Calculated properties

formula & symmetry & case & method & remark & result & experiment \\
\hline
CrIrZn$_4$ & C2/m, No. 12 & - & PET-OMat-S (machine-learned potential) & not the ground state & Hill-averaged shear modulus G$_H$ 65.96 GPa; VRH-averaged elastic modulus E 176.3 GPa; highest Γ-point phonon frequency of the simulation cell 243.9 cm⁻¹; ν$_{VRH}$ 0.337; isotropic aggregate V$_P$ 5.194 km/s; v$_t$ (polycrystal) 2.578 km/s & - \\
In$_3$B$_2$As$_5$ & Imm2, No. 44 & +3% biaxial strain in the (100) plane, other dimensions held & PET-OMAD-S (machine-learned potential) & - & ΔE vs. the undeformed cell 20.80 meV/atom; avg. in-plane stress (+ = tension) 4.849 GPa & - \\
Nb$_3$CoFe$_2$ & P4/mmm, No. 123 & - & DFT (PBEsol) & - & D(E) averaged from about 0.2 eV below to about 0.2 eV above E$_F$ 0.976 states/eV per atom; near-E$_F$ spin polarization 50.26 %; largest single-site spin moment (m$_{max}$) 1.194 μB & - \\
Sr$_3$SnS$_4$ & Pm$\bar{3}$m, No. 221 & - & DFT (PBEsol) & - & bulk modulus B 55 GPa & - \\
Li2YbErF8 & I-4 & - & r2SCAN meta-GGA & 4f moments left out & total magnetic moment per atom 0.25 μB per atom & - \\
Ca6Mg2CN & P4/mmm & at 2 GPa & r2SCAN meta-GGA & - & cell volume per atom 25.1 Å3/atom & - \\
AlSCl & R3m, No. 160 & - & rev-vdW-DF2 & - & calculated electronic band gap 3.61 eV & - \\
Ta$_7$Co & Pm$\bar{3}$, No. 200 & - & HSE06 hybrid DFT & - & cell volume per atom 17.2 Å3/atom & - \\
NbS$_2$H & R3m, No. 160 & - & r2SCAN+D3(BJ) & - & cell parameter a 3.324 angstrom; cell parameter along the c axis 18.78 angstrom; mass per unit volume 4.383 g/cm^3; average distance from each atom to its closest neighbor 2.218 angstrom & - \\
Mg$_3$BN$_3$ & P4/mmm, No. 123 & +1.5% biaxial strain in the (100) plane & HSE06 hybrid DFT & - & lowest zone-center optical phonon frequency (negative if imaginary) 150.7 cm⁻¹ & - \\
BaTiP$_2$ & R$\bar{3}$m, No. 166 & on the lattice of BaHfP2 & r2SCAN+SOC & - & D(E) averaged from about 0.2 eV below to about 0.2 eV above E$_F$ 0.210 states/eV per atom; average Fermi velocity 4.411 10⁵ m/s & - \\
NaBrF & I4/mmm & on the lattice of NaClF & r2SCAN-L & - & harmonic mean of the directional hole effective masses 1.012 mₑ & - \\
Hf$_2$NbGe$_2$ & P4/mbm, No. 127 & - & PET-OMat-S (machine-learned potential) & without LO-TO splitting & maximum zone-center phonon frequency (no LO-TO splitting) 271 cm⁻¹ & - \\
B2 TiRu & Pm-3m & -1% uniaxial strain along [111] & r2SCAN meta-GGA & - & cell parameter a 3.066 angstrom; mass per unit volume 8.580 g/cm^3; average distance from each atom to its closest neighbor 2.632 angstrom; shortest bond length from Ru to its first coordination sphere 2.632 angstrom; longest Ru–neighbour distance in the first coordination sphere 2.663 angstrom; average Poisson strain 0.334 % & unstrained TiRu (Pm-3m): a = 3.06 Å \\
t-Se & - & +3% shear strain between [11-20] and [0001] & rev-vdW-DF2 & doubtful: it relaxed to a cell whose proportions differ from the given one's by over 8% & conduction-band effective mass 0.10 mₑ & - \\
K4Sn4As2SbP & Cm & - & HSE06 hybrid DFT & - & calculated E$_g$ (direct) 0.890 eV & - \\
GeH$_8$ & I$\bar{4}$m2, No. 119 & at 1 GPa & evGW0@r2SCAN & - & calculated electronic band gap 10.52 eV & - \\
PbWO$_4$ & I4$_1$/amd, No. 141 & - & DFT (PBEsol) & - & elastic modulus C$_{13}$ 50.70 GPa; elastic modulus C$_{33}$ 144.1 GPa; elastic modulus C$_{44}$ 14.88 GPa; ν$_{VRH}$ 0.385; isotropic aggregate V$_P$ 3.571 km/s; v$_t$ (polycrystal) 1.546 km/s & - \\
Ta$_2$Ag & Fmmm, No. 69 & - & DFT (PBEsol) & - & v$_t$ (polycrystal) 1.987 km/s; Debye characteristic temperature from elastic data 257.4 K & - \\
ZrGaAl$_2$ & P4/mmm, No. 123 & - & HSEsol+SOC & - & Debye characteristic temperature from elastic data 446.4 K & - \\
Sc$_4$TaNbCo$_6$ & I4/mmm, No. 139 & - & DFT (PBEsol) & - & D(E) averaged from about 0.4 eV below to about 0.4 eV above E$_F$ 0.848 states/eV per atom; near-E$_F$ spin polarization 7.31 %; Hill-averaged shear modulus G$_H$ 57.38 GPa; VRH-averaged elastic modulus E 151.5 GPa; elastic modulus C$_{11}$ 223.7 GPa; elastic modulus C$_{12}$ 104.2 GPa & - \\
Mg$_7$MnO$_8$ & P4/mmm, No. 123 & - & mBJ & - & total magnetic moment per atom 0.31 μB per atom & - \\
Cd$_5$HgSe$_3$Te$_3$ & P3m1, No. 156 & - & SevenNet-l3i5 (machine-learned potential) & - & bulk modulus B 37 GPa & - \\
In$_2$BSbAs$_2$ & Imm2, No. 44 & -1% uniaxial strain along [100] & DFT (PBEsol) & - & D(E) averaged from about 0.2 eV below to about 0.2 eV above E$_F$ 0.159 states/eV per atom; ΔE vs. the undeformed cell 0.512 meV/atom; uniaxial stress (+ tensile, − compressive) -0.530 GPa & - \\